* Ge₂TeSe₆ (C2/m): r²SCAN+rVV10 average bond length from Se to its 3 closest atoms 2.645 Å
* intermetallic NiCu₈ (I4/mmm): MEAM (force field) (remark: without LO-TO splitting) maximum zone-center phonon frequency (no LO-TO splitting) 236 cm^-1
* SnNiRhLaSb (P4/nmm), neutral Rh(Sb), 30-atom host supercell, chemical potentials taken from the elemental phases: PBEsol formation energy 2.6 eV
* Hf₄S₂Se₅Te (P3m1), neutral Se(S) (site 2 of 2), periodic cell with 48 atoms: LDA DOS within ~0.4 eV of E_F 0.163 states/eV per atom
* CoCu₂Ba₂O₂S₂ (I4/mmm): HSE06 maximum spin magnetic moment on a single atom 2.640 μ_B [experiment: ordered moment = 4.45 μB (for Co, powder neutron diffraction)]
* nickel zinc germanide Ni₂Zn₂Ge, thin film exposing the (101̄0) face, ≈14-Å-thick layer with the outermost Ni substituted by Pt, indices in the ordered crystal's lattice basis: PBEsol work function Φ 4.8 eV
* intermetallic Pd₃Ni (P6₃/mmc), (0001) facet, 4.4 Å thin film: PBEsol+DMFT highest long-lived on-site d-electron moment in the paramagnetic (PM) phase 0.926 μ_B, largest instantaneous d-shell magnetic moment 1.040 μ_B
* RhPtCu2 (P4/mmm), Ga substituting for Pt, 1 in 8: r²SCAN DOS within ~0.4 eV of E_F 1.193 states/eV per atom
* calcium gallium antimonide Ca₄GaSb (P4/mmm): PBEsol DOS within ~0.4 eV of E_F 0.491 states/eV per atom
* manganese tin sulfide MnSnS₄ (P2/m), atomically thin sheet, 1 ML: LDA DOS within ~0.2 eV of E_F 0.228 states/eV per atom, spin polarization near E_F 5.24 %, maximum spin magnetic moment on a single atom 2.829 μ_B
* Y₆N₅F, thin film exposing the (010) face, slab thickness ca. 10 Å, Miller indices {110} referred to the underlying cubic lattice: rev-vdW-DF2 work function Φ 3.2 eV
* CrPtNi3 (C2/m), (100) surface, 6.3 Å film: r²SCAN mean nearest-neighbour distance 2.392 Å, film thickness measured between the outermost atomic centers 4.795 Å, shortest interatomic distance 2.297 Å
* Hg₃TeSe₂ (Cmc2₁): r²SCAN V/N 32 Å^3/atom
* BaMgO2 (P4/nmm), (100) surface, 7.8 Å film: PBEsol+D3 ionization potential (IP) 4.0 eV
* intermetallic Mg₃Ga (P6̄m2), (112̄0) facet, 7.9 Å thin film: HISS (remark: doubtful: it includes the strain energy of another functional's geometry) surface energy σ 0.7 J/m^2
* Y2GaSi2, (100) film, about 8 Å thick (on the ordered crystal's own axes), with Lu for the outermost Y: PBEsol mean nearest-neighbour distance 2.665 Å, thickness excluding van der Waals radii 6.348 Å, distance from a substituted site to the nearest host atom in the film 2.850 Å
* intermetallic TiTaCo₂Al₂ (Pm): r²SCAN unit-cell parameter a 2.925 Å, cell length b 4.255 Å, unit-cell parameter c 6.798 Å, ρ 8.053 g/cc, mean nearest-neighbour distance 2.482 Å, average bond length from Ta to its 12 closest atoms 2.783 Å
* calcium antimonide CaSb (P6₃/mmc), (101̄0) facet, 12.3 Å thin film: HSEsol+SOC calculated band gap 0.0 eV
* intermetallic Y₈Zn₂In (C2/m): r²SCAN shortest interatomic distance 2.971 Å
* orthorhombic perovskite lanthanum yttriate, (001) facet, 11.7 Å thin film: HSE06 surface energy σ 1.1 J/m^2
* zirconium titanium selenide ZrTiSe₄, atomically thin sheet: HSEsol calculated band gap 0.5 eV
* intermetallic MgCu₂Zn₄ (R3̄m), (101̄1) facet, 10.8 Å thin film: PBEsol (remark: doubtful: the cells may differ in a second way, such as a distortion that only some of them made, so their differences needn't come from the stated change) work function Φ 4.3 eV
* strontium iridium copper silicide Sr₂Ir₂CuSi₃ (Amm2), (010) facet, 10.5 Å thin film: HSE06 DOS within ~0.2 eV of E_F 0.423 states/eV per atom
* Na₆S₂O₉ (I4/mmm), neutral v(S), periodic cell with 34 atoms: PBEsol total magnetic moment per cell 6.001 μ_B, maximum spin magnetic moment on a single atom 1.215 μ_B
* intermetallic V₂Mn₃Al (P4/mmm), Re(Mn) (next to 6 Mn and 8 V), substituted fraction x = 1/12: PBEsol ΔE_sub 0.1 eV
* Ba8AuAg3 (R-3m), neutral Ag vacancy, 24-atom cell, from the pure elements: mBEEF (remark: doubtful: it includes the strain energy of another functional's geometry) formation energy 0.5 eV
* intermetallic Pd₄CuAl₃ (P4/mmm), neutral v(Pd) (8-fold site), 32-atom host supercell, chemical potentials taken from the elemental phases: PBEsol formation energy 1.8 eV
* intermetallic URhSn (P6̄2m), neutral v(Rh) (next to 3 Sn and 6 U), periodic cell with 27 atoms: PBEsol average outward relaxation of the first-neighbor shell around the defect -0.008 Å, largest host-atom relaxation distance 0.213 Å
* intermetallic HfPdNi (I4mm), (110) facet, 9.3 Å thin film: r²SCAN mean nearest-neighbour distance 2.562 Å, film thickness measured between the outermost atomic centers 6.922 Å, shortest interatomic distance 2.517 Å
* tin silicide SnSi₃ (P1): SCAN0 median optical transition energy 3.987 eV
* lanthanum rhodium germanide LaRh₄Ge₂ (P4₂/mnm), (001) facet, 9.7 Å thin film: PBEsol DOS within ~0.2 eV of E_F 0.963 states/eV per atom
* intermetallic Zr₃PdZn₂ (P4/mmm), neutral v(Pd), 24-atom host supercell, chemical potentials taken from the elemental phases: optB88-vdW (remark: doubtful: it includes the strain energy of another functional's geometry) formation energy 2.2 eV